Calculated properties

Q: What does MACE-MPA-0 (machine-learned potential) give for IrMn (#123) (+3% [110] uniaxial strain) (remark: doubtful: it relaxed to a cell whose proportions differ from the given one's by over 8%)?
A: The atomic volume is 14 A^3/atom.
As measured, unstrained IrMn (P4/mmm) has a volume of 13.53 Å³/atom (diffraction).